{"compound": "In2Al3Sb2As3", "space_group": "#160", "method": "MACE-MPA-0 (machine-learned potential)", "remark": "without LO-TO splitting", "highest optical phonon frequency at Γ [cm⁻¹]": 329}
{"compound": "Ga2Al2P3As", "space_group": "#38", "system": "uniaxially strained by -2.4% along [010]", "method": "HSE06@PBE", "calculated bandgap energy [eV]": 1.9}
{"compound": "Mg2GeSnO6", "space_group": "#9", "method": "PBE", "conduction-band effective mass [m₀]": 0.35}
{"compound": "AgPS2", "space_group": "#148", "method": "PBEsol", "calculated density [g/cm3]": 4.240, "average distance from each atom to its closest neighbor [Å]": 2.236, "unit-cell edge length a [Å]": 13.37, "c-axis length [Å]": 9.239, "avg. NN distance at the P site (3 neighbors) [Å]": 2.157}
{"compound": "ordered In0.5Ga0.5P", "space_group": "#156", "method": "GFN1-xTB (tight binding)", "remark": "without LO-TO splitting", "highest optical phonon frequency at Γ [cm⁻¹]": 341, "measured": "In0.5Ga0.5P (alloy, F-43m): highest zone-centre phonon 372 cm⁻¹ (infrared transmission)"}
{"compound": "FeCoNi2", "space_group": "Pmma", "system": "+1.6% biaxial strain in the (001) plane", "method": "r2SCAN", "average DOS within approximately ±0.2 eV of the Fermi level [states/eV per atom]": 0.582, "near-EF spin polarization [%]": -57.07, "largest local magnetic moment (spin contribution) [Bohr magnetons]": 3.017}
{"compound": "cubic perovskite KTaO3", "system": "uniaxially strained by -4.5% along [111]", "method": "rVV10", "remark": "doubtful", "directional harmonic mean hole mass ⟨1/mh*⟩⁻¹ [m₀]": 1.513}
{"compound": "MoReS4", "space_group": "#164", "method": "PBE+D3(BJ)", "heat of formation [eV atom⁻¹]": -0.7}
{"compound": "Ti2W5", "space_group": "#69", "system": "uniaxially strained by +2% along [100]", "method": "RPBE", "calculated bandgap energy [eV]": 0.0}
{"compound": "rock-salt LaS", "space_group": "Fm-3m", "system": "at 1 GPa", "method": "PBE", "average DOS within approximately ±0.2 eV of the Fermi level [states/eV per atom]": 0.458, "Fermi velocity averaged over the Fermi surface [10⁵ m/s]": 8.735}
{"compound": "ordered Ba0.5Sr0.5O10", "space_group": "#89", "method": "PBE+D3(BJ)", "average DOS within approximately ±0.4 eV of the Fermi level [states/eV per atom]": 0.589}
{"compound": "ScPb2NbO6", "space_group": "#123", "method": "optB86b-vdW", "calculated bandgap energy [eV]": 1.4, "measured": "ScPb2NbO6 (alloy, Pm-3m): band gap 3.2 eV (optical absorption edge)"}
{"compound": "Fe2CoPd2Ni3", "space_group": "C2/m", "system": "+0.8% biaxial strain in the (010) plane", "method": "PBEsol", "unit-cell edge length a [Å]": 8.931, "b [Å]": 5.114, "c-axis length [Å]": 5.112, "calculated density [g/cm3]": 9.696, "average distance from each atom to its closest neighbor [Å]": 2.556, "minimum first-shell distance around Pd [Å]": 2.556}
{"compound": "SnSi5", "space_group": "#12", "method": "PET-OMat-S (machine-learned potential)", "compression modulus [GPa]": 75}
{"compound": "SnBi2Se4", "space_group": "#67", "method": "PET-MAD-S 1.6 (machine-learned potential)", "VRH shear modulus G [GPa]": 24.43, "Young's modulus (Voigt–Reuss–Hill average) [GPa]": 62.72, "highest Gamma-point phonon wavenumber of the calculated cell [cm⁻¹]": 161.1, "E − E(I-4m2 ordering) [meV per atom]": -4.947, "ν (Hill average)": 0.284, "isotropic aggregate VP [km/s]": 3.422}
{"compound": "TaSiC2", "space_group": "Pmm2", "method": "LDA", "volume per atom [Å³/atom]": 11}
{"compound": "HfZr2TiSe8", "space_group": "#111", "method": "r2SCAN", "remark": "doubtful", "conduction-band effective mass [m₀]": 1.53}
{"compound": "Sn2HfGeN4", "space_group": "Cm", "system": "+2.25% uniaxial strain along [100]", "method": "PET-OMat-S (machine-learned potential)", "volume per atom [Å³/atom]": 16}
{"compound": "ordered SnS1.5Te0.5", "space_group": "#156", "method": "PBE+D3(BJ)", "average DOS within approximately ±0.2 eV of the Fermi level [states/eV per atom]": 0.247}
{"compound": "Rh5B4", "space_group": "#194", "system": "at 10 GPa", "method": "PBEsol", "volume per atom [Å³/atom]": 10, "measured": "Rh5B4 (P63/mmc) at ambient pressure: volume 10.72 Å³/atom (diffraction)"}
{"compound": "TiNb2TaC4", "space_group": "#10", "system": "uniaxially strained by +4.5% along [100]", "method": "r2SCAN", "volume per atom [Å³/atom]": 11}
{"compound": "ScAlO3", "space_group": "#8", "system": "-1.5% (100) biaxial strain", "method": "rigid-ion Morse (force field)", "volume per atom [Å³/atom]": 11, "measured": "unstrained ScAlO3 (Pnma): volume 9.30 Å³/atom (293 K, diffraction)"}
{"compound": "ordered MnS0.5Se0.5", "space_group": "#99", "method": "PBE+D3(BJ)", "calculated density [g/cm3]": 5.383, "average distance from each atom to its closest neighbor [Å]": 2.268, "unit-cell edge length a [Å]": 3.530, "c-axis length [Å]": 5.470, "avg. NN distance at the Mn site (8 neighbors) [Å]": 2.398}
{"compound": "Cu6InSn", "space_group": "#123", "method": "PW91", "volume per atom [Å³/atom]": 15}